Simulation summary

Experiment gives InNi2La2 (P4/mbm) a band gap of 0 eV (a metal, no gap). r²SCAN+rVV10 gives InNi2La2 (P4/mbm) a computed band gap of 0.0 eV.
hybrid DFT (HSE06) gives cryolite-type Na3YF6 (P21/c) a computed band gap of 9.0 eV.
hybrid DFT (HSE06) predicts that Ga2GeTe4 (I-4) has a computed band gap of 0.6 eV.
In the lab, InS (Pnnm) shows a band gap of 1.9 eV (orthorhombic). an optimally tuned hybrid with spin-orbit coupling predicts that InS (Pnnm) has a computed band gap of 2.3 eV.
r²SCANh predicts that Ga7Cu8BiO16 (C2/m) has a computed band gap of 2.4 eV.
hybrid DFT (HSE06) gives Be2SrN2 (I4/mcm) a computed band gap of 3.1 eV.
hybrid DFT (HSE06) gives HgMg26Se27 (Fm-3m) a computed band gap of 2.1 eV.
hybrid DFT (HSE06) gives Ag2CaTe2 (P-3m1) a computed band gap of 1.8 eV.